Calculated properties

- Rb2SrSn2Se4 (space group C2/m), P_{Se} defect (7-fold site), 1 of 12 replaced: r2SCAN lattice constant a 18.08 Å, lattice constant b 4.196 Å, lattice constant c 8.838 Å, mean distance from the doped site to its nearest neighbour 2.427 Å, change in volume per atom -1.478 %
- MgMoN2 (space group P63/mmc): r2SCAN lattice constant a 2.909 Å, lattice constant c 10.53 Å, density 6.382 g/cm³, mean distance to the nearest neighbour 2.126 Å, shortest distance between two atoms 2.118 Å; vs measured: a = 2.911, c = 10.55 Å (powder XRD)
- V3C2 (space group Cmcm): r2SCAN lattice constant a 2.921 Å, lattice constant b 9.379 Å, lattice constant c 7.082 Å
- Ta4W3Ir (space group Pmmm), Ti_{Ta} defect (next to 2 Ir and 6 W), 1 of 16 replaced: r2SCAN lattice constant a 3.231 Å, lattice constant b 4.536 Å, lattice constant c 9.034 Å, mean distance from the doped site to its 8 nearest neighbours 2.773 Å, change in volume per atom -0.375 %
- NaLiTe (space group Pnma), P_{Te} defect, 1 of 8 replaced: PBEsol lattice constant a 7.535 Å, lattice constant b 4.508 Å, lattice constant c 8.230 Å, mean distance from the doped site to its 9 nearest neighbours 2.879 Å, change in volume per atom -2.946 %
- W3SnS7Se (space group P3m1): r2SCAN+rVV10 lattice constant a 3.286 Å, lattice constant c 24.96 Å
- LaAgSb2 (space group P4/nmm): r2SCAN lattice constant a 4.405 Å, lattice constant c 11.06 Å, density 7.587 g/cm³, mean distance to the nearest neighbour 3.039 Å, shortest distance between two atoms 2.878 Å; vs measured: a = 4.391, c = 10.848 Å (tetragonal ZrCuSi2-type, powder XRD)
- LiBa2ReN4 (space group P2_1/m), Pb_{Ba} defect (4-fold site), 1 of 8 replaced: r2SCAN lattice constant a 6.576 Å, lattice constant b 6.008 Å, lattice constant c 7.386 Å, mean distance from the doped site to its 4 nearest neighbours 2.598 Å, change in volume per atom -0.667 %
- Si4Sn3Ge (space group P-43m), Ga substituting for Si, 12.5% Ga: r2SCAN lattice constant a 5.912 Å, mean distance from the doped site to its 4 nearest neighbours 2.566 Å, change in volume per atom 0.682 %
- HfTa3C4 (space group I4/mmm), Nb_{Ta} defect (site 1 of 2), 1 of 12 replaced: r2SCAN lattice constant a 4.502 Å, lattice constant c 9.002 Å, mean distance from the doped site to its 6 nearest neighbours 2.264 Å, change in volume per atom 0.105 %
- MgTiGa2 (space group P4/mmm): r2SCAN lattice constant a 4.077 Å, lattice constant c 3.891 Å
- NaMgSb (space group P4/nmm), Ag substituting for Mg, 1 in 16: r2SCAN lattice constant a 4.613 Å, lattice constant c 7.668 Å, mean distance from the doped site to its 12 nearest neighbours 3.204 Å, change in volume per atom -0.802 %